[PET-OMat-S (machine-learned potential)] GeSi7 (P-43m), -1.5% biaxial strain parallel to (001) (remark: without LO-TO splitting): highest zone-center phonon = 505 cm-1
[HSE06@PBE] MoSeTe (P-6m2), -1.5% biaxial strain parallel to (0001): calculated smallest direct gap = 1.373 eV
[MS2] Ti2AlC MAX phase (P63/mmc): formation energy = -0.7 eV/atom
[PBE] VMn (Pm-3m): volume = 12 Å³/atom [measured: volume = 12.19 Å³/atom (diffraction)]
[LDA] Ta2AlN3 (P-6m2), at p = 4 GPa: volume = 10 Å³/atom
[HSE06@PBE] arsenolite (As2O3) (Fd-3m): calculated smallest direct gap = 5.479 eV [measured: band gap = 4.0 eV (senarmontite type)]
[PET-MAD-S 1.6+D3(BJ) (machine-learned potential)] KLiAu2S2 (Amm2), +1.6% biaxial strain parallel to (001): lowest optical phonon at the zone centre (negative if imaginary) = -178.2 cm⁻¹
[r2SCAN] HfPtNi2Si4 (Pm): volume = 14 Å³/atom